Computed values

monoclinic InSe (space group C2/m, monoclinic) by HSE06@PBE => calculated bandgap energy 1.62 eV [experiment: InSe (γ, R3m): band gap = 1.29 eV]
monoclinic YNbO4(001) slab (space group P2/c, monoclinic), slab thickness = 10.5 Å by RPBE => calculated bandgap energy 3.47 eV [experiment: bulk YNbO4 (C2/c): band gap = 4.1 eV (powder, absorption edge and luminescence excitation)]
monoclinic ZnSnO3(001) slab (space group C2/m, monoclinic), slab thickness = 17.4 Å by HSE06@PBE => calculated bandgap energy 3.14 eV [experiment: ZnSnO3 (phase not stated): band gap = 3.5 eV (1e+20 carriers per cm³)]
rhombohedral Al2PSb(11-20) slab (space group R3m, rhombohedral), slab thickness = 18.5 Å by HSE06 => calculated bandgap energy 0.88 eV
IrCo2 (space group Immm), (100) surface, 6.4 Å film by PBE (remark: doubtful) => calculated bandgap energy 0.00 eV
monoclinic Li3Al2GaO6 (space group C2/m, monoclinic) by PBE => calculated bandgap energy 5.23 eV
Bi2Sb2SeTe5 (space group Pm), sheet, 2 layers by r2SCAN+D3(BJ) => calculated bandgap energy 0.62 eV
rhombohedral K5Cl3Br2(11-20) slab (space group R-3m, rhombohedral), slab thickness = 9.0 Å by PBEsol => calculated bandgap energy 4.15 eV
orthorhombic ZrTiNbN3 (space group Imm2, orthorhombic) by rev-vdW-DF2 => calculated bandgap energy 0.00 eV
rhombohedral TaSiC2 (space group R3m, rhombohedral) by optB88-vdW => calculated bandgap energy 0.00 eV
orthorhombic NaSi2N3 (space group Cmc2_1, orthorhombic) by PBE0 => calculated bandgap energy 6.47 eV
orthorhombic SnGeSe2 (space group Pmc2_1, orthorhombic), freestanding sheet, 3L by HSE06@PBE => calculated bandgap energy 0.84 eV
monoclinic Mg4CdHgZn2S8 (space group Cm, monoclinic) by HSE06@PBE => calculated bandgap energy 2.69 eV
corundum-type In2O3 (space group R-3c, rhombohedral) by PBE => calculated bandgap energy 0.94 eV [experiment: band gap = 3.0 eV (corundum type, approximate)]
rhombohedral Ga3P3H2 (space group R3m, rhombohedral) by HSE06 => calculated bandgap energy 2.26 eV
monoclinic Ba2LaNbO6 (space group C2/m, monoclinic) by HSE06 => calculated bandgap energy 4.48 eV